Computed values

As measured, CdSiP2 (chalcopyrite, I-42d) has a band gap of 2.2 eV (0 K). Calculations on cadmium silicon diphosphide [Pna2$_{1}$, #33] with sX-LDA yield a calculated energy band gap of 1.95 eV.

As measured, MnP (Pnma) has a band gap of 0 eV (a metal, no gap). Calculations on MnP [Cmcm] with r²SCAN yield a calculated energy band gap of 0.00 eV.